{"formula": "LiO8", "sg": "P-1, #2", "case": "point defect Na(Li), sublattice concentration 1/4", "xc": "optB88-vdW", "density of states within about 0.4 eV of the Fermi level [states/eV per atom]": 0.312}
{"formula": "MgZn2CoF8", "sg": "P-1", "xc": "MACE-MPA-0 (machine-learned potential)", "bulk modulus [GPa]": 95}
{"formula": "Cs2TaF2Br4 (110) surface", "sg": "C2/m, #12", "case": "slab thickness = 6.1 Å", "xc": "HSE06", "calculated band gap [eV]": 0.00}
{"formula": "NbRh2Zn", "sg": "I4/mmm, #139", "case": "point defect Rh(Nb)^{0}, 32-atom simulation cell", "xc": "HSE06", "density of states within about 0.4 eV of the Fermi level [states/eV per atom]": 0.303}
{"formula": "MgCd4S5", "sg": "I-4, #82", "xc": "PET-OMat-S (machine-learned potential)", "elastic constant C44 [GPa]": 26.30, "Poisson's ratio (Hill average)": 0.347}
{"formula": "Cd2HgZn3S6", "sg": "Pm, #6", "xc": "r2SCAN", "lattice constant a [Å]": 6.899, "lattice constant b [Å]": 3.968, "lattice constant c [Å]": 9.834}
{"formula": "LaNi3Cu2", "sg": "P6/mmm", "case": "Co substituting for Cu, 1 in 12", "xc": "r2SCAN", "substitution energy [eV]": 0.54}
{"formula": "CaS2O6", "case": "point defect Na(Ca) in a sheet, sublattice concentration 1/4", "xc": "MS1", "remark": "doubtful: it includes the strain energy of another functional's geometry", "substitution energy [eV]": 5.43}
{"formula": "CdZn3Se4", "sg": "R3m, #160", "xc": "r2SCAN", "calculated widest gap near the Fermi level [eV]": 1.357, "calculated gap between filled and empty levels [eV]": 1.357, "lab value": "CdZn3Se4 (alloy, F-43m): band gap 2.46 eV (film, 15 K, photoluminescence)"}
{"formula": "Mo3ReS4Se4", "sg": "Imm2", "case": "neutral rhenium-on-selenium antisite defect (next to 3 Mo), 24-atom cell", "xc": "HSE06", "density of states within about 0.4 eV of the Fermi level [states/eV per atom]": 0.366}
{"formula": "In5AlP3As3", "sg": "P1, #1", "case": "point defect V(P)^{0} (site 3 of 3), relative to the pure elements, supercell of 24 atoms", "xc": "HSE06", "remark": "doubtful: it includes the strain energy of another functional's geometry", "formation energy [eV]": 3.06}
{"formula": "In2ZrI6", "sg": "R-3, #148", "case": "2D sheet, 3-layer", "xc": "r²SCAN+rVV10", "calculated band gap [eV]": 1.52}
{"formula": "Rh6NiAl5 (010) surface", "sg": "Cmmm, #65", "case": "slab thickness = 6.3 Å", "xc": "PBEsol+SOC", "net magnetic moment [μB/atom]": 0.10}
{"formula": "Zr6RhSn", "sg": "Pm-3", "case": "neutral Zr-on-Sn antisite, 32-atom cell", "xc": "r²SCAN+SOC", "density of states within about 0.4 eV of the Fermi level [states/eV per atom]": 1.146}
{"formula": "CaSnO3", "sg": "R-3", "case": "(10-11) surface, 9.1 Å film", "xc": "TM", "ionization energy [eV]": 5.03, "lab value": "CaSnO3 (Pnma): ionisation energy 8.305 eV (film, 12 nm, in situ UPS)"}
{"formula": "BaSeS", "sg": "Cmcm", "case": "sheet, 2 layers", "xc": "PET-OMat-S+D3(BJ) (machine-learned potential)", "cleavage energy [J/m2]": 0.50}
{"formula": "PdAuSnBi", "sg": "P3m1, #156", "case": "point defect V(Pd)^{0}, 36-atom simulation cell", "xc": "PBEsol", "density of states within about 0.4 eV of the Fermi level [states/eV per atom]": 0.442}
{"formula": "LaPdZnGe2 (100) surface", "sg": "I-4m2, #119", "case": "slab thickness = 4.2 Å", "xc": "HSE06", "calculated band gap [eV]": 0.00}
{"formula": "HgGeSb2", "sg": "I-42d", "case": "(110) surface, 4.5 Å film", "xc": "r²SCAN+SOC", "ionization energy [eV]": 4.95}
{"formula": "Fe4Pd5", "sg": "I4/mmm, #139", "xc": "PBEsol", "density of states within about 0.4 eV of the Fermi level [states/eV per atom]": 0.954, "spin polarisation near the Fermi level [%]": -55.62, "largest spin moment on one atom [μB]": 2.978}
{"formula": "RuB", "sg": "Immm, #71", "xc": "PBEsol", "density of states within about 0.2 eV of the Fermi level [states/eV per atom]": 0.295, "mean Fermi velocity [10⁵ m/s]": 6.373}
{"formula": "CrNi6Sb", "sg": "P4/mmm", "case": "neutral Ni vacancy (next to 4 Cr and 8 Ni), 32-atom cell", "xc": "r²SCAN+rVV10", "density of states within about 0.4 eV of the Fermi level [states/eV per atom]": 0.953, "spin polarisation near the Fermi level [%]": 34.74, "net spin moment of the cell [μB]": 11.02, "largest spin moment on one atom [μB]": 2.667}
{"formula": "InGaAs2", "sg": "Pmm2, #25", "case": "point defect As(Ga)^{0} (site 1 of 2), relative to the pure elements, supercell of 24 atoms", "xc": "BEEF-vdW", "remark": "doubtful: it includes the strain energy of another functional's geometry", "formation energy [eV]": 2.00}
{"formula": "Na2PtI6", "sg": "R-3, #148", "case": "2D sheet, 1 layer thick", "xc": "PET-OMat-S+D3(BJ) (machine-learned potential)", "formation energy [eV/atom]": -0.85}